At the hybrid DFT (HSE06) level, Al$_{5}$Co$_{4}$Ta in P4/mmm (-0.5% isotropic strain within the (001) plane) shows a calculated electronic band gap of 0.00 eV.
At the DFT (r2SCAN) level, Ca6Cd2N in Fm-3m shows a density ρ of 3.091 g/cm³, an average nearest-neighbor distance of 2.661 Å, a cell parameter a of 10.10 Å and a ⟨d⟩ from the Cd site to its 12 NNs of 3.573 Å.
According to r2SCAN+D3(BJ), AuCl$_{3}$ (gold trichloride) in P2$_{1}$/c has a conduction-band effective mass of 2.01 m0.
At the AM05 level, Co$_{2}$O$_{3}$ (cobaltic oxide) in Ia$\bar{3}$ (cell parameters taken from Mn$_{2}$O$_{3}$) shows a calculated electronic band gap of 0.00 eV. In the lab, unstrained Co2O3 (phase not stated) shows a band gap of 1.8 eV (approximate value).
According to DFT (PBEsol), TiTe$_{3}$ (titanium tritelluride) in P4/mmm (-1% isotropic strain within the (110) plane) has a volume per atom of 27.0 Å3/atom.
At the DFT (PBEsol) level, high-temperature barium metasilicate (-3.6% isotropic strain within the (100) plane) shows a reciprocal of the direction-averaged inverse hole effective mass of 9.143 m0, a strain energy E$_{s}$ of 15.39 meV atom⁻¹ and a mean in-plane stress σ$_{∥}$ (positive = tensile) of -4.314 GPa.
At the DFT (r2SCAN) level, GaNi$_{2}$Ti in P4/mmm shows a D(E) averaged from about 0.2 eV below to about 0.2 eV above E$_{F}$ of 0.737 states/eV per atom and a mean Fermi speed of 2.914 10⁵ m/s.
At the DFT (PBEsol) level, RhLiSi$_{2}$ in P2$_{1}$/m (remark: without LO-TO splitting) shows an ω$_{max}$(Γ) of 433 cm-1.
At the hybrid DFT (HSE06) level, Ba2AgSbO6 in I4/m (+1.2% uniaxial strain along [001]) shows a mean strain normal to the load axis of -0.300 %.
According to DFT-LDA, Al$_{3}$Ru$_{4}$Nb in Cmmm (remark: doubtful: it includes the strain energy of another functional's geometry) has a ΔH$_{f}$ of -0.63 eV/atom.
At the PET-OMAD-S (machine-learned potential) level, AgNaC$_{2}$ in P4$_{2}$/mmc (remark: without LO-TO splitting) shows an ω$_{max}$(Γ) of 2005 cm-1. In the lab, AgNaC2 (P4/mmm) shows a highest zone-centre phonon of 1965 cm⁻¹ (powder, Raman).
At the DFT (r2SCAN) level, ordered K$_{0.5}$Na$_{0.5}$CuTe$_{0.5}$Se$_{0.5}$ in P$\bar{3}$m1 shows a cell parameter a of 4.290 Å, a c lattice constant of 18.09 Å, a density ρ of 4.556 g/cm³, an average nearest-neighbor distance of 2.754 Å, a shortest Te nearest-neighbour distance of 2.478 Å and a maximum first-shell bond length around tellurium of 2.478 Å.